PbSiTe<sub>3</sub> (P-31m) by BEEF-vdW → formation energy from the elements -0.16 eV per atom
Tl<sub>4</sub>GeBi<sub>2</sub>S (I-42m) by SevenNet-l3i5 (machine-learned potential) → formation energy from the elements 0.12 eV per atom
Mg<sub>2</sub>Ni<sub>3</sub>Si (magnesium nickel silicide) (R-3m) by DFT (PBEsol) → formation energy from the elements -0.49 eV per atom
intermetallic Ag<sub>5</sub>Al (P-62m) by DFT (PBEsol) → formation energy from the elements -0.07 eV per atom
SrZrBi<sub>2</sub>O<sub>8</sub> (strontium zirconium bismuth oxide) (C2/m) by SevenNet-l3i5 (machine-learned potential) → formation energy from the elements -1.75 eV per atom
ZrTaW<sub>2</sub>Si<sub>2</sub> (zirconium tantalum tungsten silicide) (Fmm2) by OFR2 → formation energy from the elements -0.35 eV per atom
intermetallic Sc<sub>3</sub>Ir<sub>2</sub>Cu (Cmmm) by MACE-MPA-0 (machine-learned potential) → formation energy from the elements -0.80 eV per atom
ordered GaTe<sub>0.25</sub>S<sub>0.75</sub> (P3m1) by vdW-DF2 → formation energy from the elements -0.60 eV per atom
Ge7S2Se2Te3 (C2/m) by r2SCAN meta-GGA → formation energy from the elements -0.06 eV per atom
CuBi<sub>3</sub>O<sub>6</sub> (copper bismuth oxide) (P2/m) by r2SCAN meta-GGA → formation energy from the elements -1.09 eV per atom
BaCu<sub>2</sub>Te<sub>2</sub> (barium copper telluride) (I4/mmm) by PET-OMat-S+D3(BJ) (machine-learned potential) → formation energy from the elements -0.65 eV per atom
AgBS<sub>2</sub> (I-42d) by DFT-LDA → formation energy from the elements -0.41 eV per atom
intermetallic CoCu (Pm-3m) by r2SCAN meta-GGA → formation energy from the elements 0.31 eV per atom
Ta<sub>2</sub>GaB (tantalum gallium boride) (P6<sub>3</sub>/mmc) by DFT (PBEsol) → formation energy from the elements -0.52 eV per atom
YSc<sub>2</sub>In<sub>2</sub>N<sub>5</sub> (yttrium scandium indium nitride) (C2/m) by r2SCAN meta-GGA → formation energy from the elements -1.24 eV per atom
FrLuTe<sub>2</sub> (francium lutetium telluride) (P6<sub>3</sub>/mmc) by SCAN → formation energy from the elements -1.44 eV per atom
SrPdPt3Ag (R3m) by DFT (PBEsol) → formation energy from the elements -0.41 eV per atom
PdInSb (P4/nmm) by DFT (PBEsol) → formation energy from the elements -0.35 eV per atom
manganese monosilicide (MnSi) (Pm-3m) by r2SCAN meta-GGA → formation energy from the elements -0.12 eV per atom [expt.: MnSi (P213): formation enthalpy -60.7 kJ/mol (298 K)]
Ag<sub>3</sub>AuSe<sub>2</sub> (silver gold selenide) (R-3c) by MS2 (remark: doubtful: it includes the strain energy of another functional's geometry) → formation energy from the elements 0.05 eV per atom [expt.: Ag3AuSe2 (I4132): formation enthalpy -77 kJ/mol (at 298 K, by galvanic cell measurements)]
ordered Sc<sub>0.6</sub>In<sub>0.4</sub>N (R-3m) by BEEF-vdW → formation energy from the elements -0.97 eV per atom
intermetallic Ba<sub>2</sub>ZnIn (Fm-3m) by DFT-LDA → formation energy from the elements -0.28 eV per atom
Sr<sub>3</sub>AsBi (Pmmn) by SevenNet-0 (machine-learned potential) → formation energy from the elements -1.04 eV per atom
Ca2Cl3F (Pmn21) by r2SCAN meta-GGA → formation energy from the elements -3.05 eV per atom